With DFT (PBE), we obtain for Ta5Os2Cu (space group I4/mmm) a cell volume per atom of 16.4 Å³/atom.
Calculations on Rh3Se8 (space group R-3) with DFT (r2SCAN) yield a cell volume per atom of 19.8 Å³/atom. In experiments on it, the volume is 19.29 Å³/atom (diffraction).
Calculations on defect chalcopyrite zinc thiogallate (space group I-4) with an optimally tuned hybrid (PBE-based) yield a tuned SR EXX fraction of 29.2 % and a spread of the Wannier function used for tuning of 2.04 Å².
Calculations on TlCuS (space group Pnma) with r2SCAN+rVV10 yield a bulk modulus B0 of 54 GPa.